Computed values

InAg [C2/m, No. 12], -2.4% isotropic strain within the (001) plane; GGA-PBEsol; volume per atom 20 Å3/atom
Cd3BN3 [P4/mmm, No. 123], ε_[100] = -1%, uniaxial; SevenNet-l3i5 (machine-learned potential); volume per atom 14 Å3/atom
wurtzite gallium(III) nitride [P6_3mc, No. 186]; GGA-PBE; volume per atom 12 Å3/atom [experimental value: volume 11.52 Å³/atom (diffraction)]
CdZn3Te4 [Cm], at 12 GPa; GGA-PBE; volume per atom 25 Å3/atom